DFT results

Sr3Ir [Pnma]; optB86b-vdW; volume: 34 Å3/atom
In31PdSb32 [P-43m]; r2SCAN+rVV10; volume: 34 Å3/atom
In5P3Te3 [Pmm2]; HSE06; volume: 30 Å3/atom
FeNb4Si [P4/mcc]; r²SCAN; volume: 16 Å3/atom
AuCdCsS2 [Cmme]; r²SCAN; volume: 29 Å3/atom [measured: volume = 27.93 Å³/atom (diffraction)]
Zn56Mg7CaO64 [Cm]; r²SCAN; volume: 12 Å3/atom
orthorhombic SnSrO3 [Pnma]; GGA-PBEsol; volume: 13 Å3/atom [measured: volume = 13.07 Å³/atom (diffraction)]
V2Ti2C3 [C2/m]; r²SCAN; volume: 11 Å3/atom
β-Ga2O3 [C2/m]; r2SCAN+rVV10; volume: 10 Å3/atom [measured: volume = 10.44 Å³/atom (273 K, diffraction)]
Al2MgSe4 [R-3m]; HSE06+D3; volume: 23 Å3/atom
BaCs4I6 [R-3c]; r2SCAN+rVV10; volume: 52 Å3/atom
Sc5HfO2N4 [C2/m]; r²SCAN; volume: 11 Å3/atom
InBaP [Pnma]; r²SCAN; volume: 30 Å3/atom
AgCo15B16 [Cm]; r²SCAN; volume: 8 Å3/atom
Al4In4Cu8Te15I [P1]; HSEsol; volume: 29 Å3/atom
Co3Al3Si4 [Im-3m]; GGA-PBEsol; volume: 13 Å3/atom
Zn7Ni5Y [Imm2]; r²SCAN; volume: 13 Å3/atom
RuSrSi2 [P2_1/m]; r2SCAN+rVV10; volume: 19 Å3/atom
Rh8Sr7NaTe8O48 [C2]; r²SCAN; volume: 14 Å3/atom
Na2Mg(SO3)2·2H2O [P-1]; r2SCAN+rVV10; volume: 11 Å3/atom
Cu4CeSi3 [P4/mmm]; r²SCAN; volume: 15 Å3/atom
Ca5Ge3H [I4/mcm]; r²SCAN; volume: 24 Å3/atom
La2AlGe [Amm2]; r²SCAN; volume: 28 Å3/atom
ZnPd12Zr3 [P4/mmm]; r²SCAN; volume: 16 Å3/atom